Simulation summary

rhombohedral In₂Ga₃As₂Sb₃ [R3m], (101̄0) in-plane biaxial strain of +0.5% by PET-OMAD-S (machine-learned potential) -> energy relative to the unstrained cell 0.383 meV/atom, mean in-plane stress, positive in tension 0.445 GPa
tetragonal Mo₂RuNi [I4/mmm] by HSE06 -> calculated band gap 0.00 eV
In3P2As [Imm2] by PBEsol (remark: doubtful: the gap is so narrow that the bands may be inverted) -> hole mass (harmonic mean over directions) 0.057 m_e
hexagonal cadmium telluride, ε_[0001] = +1%, uniaxial by r²SCAN -> volume 35.4 Å³ per atom [experiment: unstrained CdTe (F-43m): volume = 34.01 Å³/atom (diffraction)]
As2O3 [P31c] by HSE06 -> calculated band gap 4.09 eV [experiment: As2O3 (phase not stated): band gap = 4.0 eV (approximate value)]
Co3Pt [Pm-3m] by HSE06 -> bulk modulus 107 GPa
triclinic SiGe₃N₄O₂ [P1] by PBEsol -> mean electronic relative permittivity 3.940, long-wavelength refractive index (mean over directions) 1.985
monoclinic Tl₂CdSnTe₃Se [Cm] by r²SCAN+rVV10+SOC (remark: doubtful: it includes the strain energy of another functional's geometry) -> formation energy -0.29 eV per atom
ilmenite-type MnNiO₃, (0001) in-plane biaxial strain of -2% by ωB97X -> net magnetic moment 0.20 μB per atom [experiment: unstrained MnNiO3 (ilmenite, R-3): saturation moment per atom = 0.14 μB (approximate, per formula unit)]
L12 Cu3Ag [Pm-3m] by LDA (remark: doubtful) -> mean Fermi velocity 8.539 10⁵ m/s
cubic Au₂Al [Fm3̄m] by LDA -> calculated band gap 0.00 eV [experiment: Au2Al (phase not stated): band gap = 0 eV (metallic, no gap)]
TaNb2Mo5 [I4/mmm] by rev-vdW-DF2 -> volume 16.5 Å³ per atom
tetragonal Cs₂Mg₂PBi [P4mm] by vdW-DF3-opt1 (remark: doubtful: it includes the strain energy of another functional's geometry) -> formation energy -0.61 eV per atom
rhombohedral NaYIn₂Br₆ [R3] by HISS -> calculated band gap 4.56 eV
rhombohedral BeZn₄SSe₄ [R3m], fixed BeCd₄SSe₄ cell by DD-r²SCANH -> calculated band gap 2.27 eV
rhombohedral Hf₂V₃Ni [R3̄m] by optB88-vdW -> density of states within about 0.2 eV of the Fermi level 0.994 states/eV per atom
Pb3Ge5 [Amm2] by HSE06 -> volume 29.4 Å³ per atom
monoclinic Ba₂Ca₂SiGeSe₈ [Pm] by r²SCAN+rVV10 -> calculated band gap 2.06 eV
tetragonal CaCuRuGe₂ [I4̄m2] by HISS -> lowest optical phonon at the zone centre (negative if imaginary) 139.1 cm⁻¹
AlB2-type TiB2 [P6/mmm] by HSEsol+SOC -> calculated band gap 0.00 eV [experiment: band gap = 0 eV (a metal, no gap)]
monoclinic Al₂InB₂As₅ [Cm] by evGW0@PBEsol -> calculated band gap 0.98 eV
K2AuCl4 [P4/mmm] by HSEsol -> volume 28.9 Å³ per atom
triclinic AlZn₂SbSO₅ [P1] by HLE17 -> mean electron effective mass 0.30 electron masses
MoAl5 [Amm2] by HSE03 -> lowest optical phonon at the zone centre (negative if imaginary) 133.9 cm⁻¹
cubic Ti₂TaSn [Fm3̄m] by PBEsol -> lowest optical phonon at the zone centre (negative if imaginary) 134.8 cm⁻¹, electron-phonon coupling constant λ 0.410, electrons' mean free path at 300 K 3.486 nm
orthorhombic tantalum diboride (TaB₂) [Pmmn] by HSE06 -> volume 10.4 Å³ per atom [experiment: TaB2 (P6/mmm): volume = 8.98 Å³/atom (diffraction)]
Sr3PbSe4 [P4/mmm], +0.5% biaxial strain in the (001) plane by HSE06 -> calculated band gap 1.79 eV
cubic TiPd₇ [Fm3̄m] by PBEsol (remark: without LO-TO splitting) -> highest zone-center phonon frequency 243 cm⁻¹
Cu4Sn [I4/m], +0.8% biaxial strain in the (001) plane by r²SCAN -> lowest optical phonon at the zone centre (negative if imaginary) 98.12 cm⁻¹
rhombohedral Ti₄C₃ [R3m], fixed Mo₄C₃ cell by PBEsol (remark: doubtful) -> resistivity from phonons at 300 K (in the basal plane) 52.80 μΩ cm, resistivity from phonons at 300 K (along c) 590.6 μΩ cm, electron-phonon coupling constant λ 2.385, electrons' mean free path at 300 K 9.948 nm
NaLi2Tl2Br5 [Cm] by r²SCAN -> mean distance from Na to its 5 nearest neighbours 2.900 Å, mean distance from Li to its 5 nearest neighbours 2.805 Å
trigonal Ti₃Mo₂Si₃C₈ [P3m1] by r²SCAN -> lowest optical phonon at the zone centre (negative if imaginary) 35.62 cm⁻¹